Computed values

r2SCAN gives Co₂₃B₆ (Fm-3m) a volume of 9.6 Å³/atom. When it is measured, the volume is 9.87 Å³/atom (diffraction).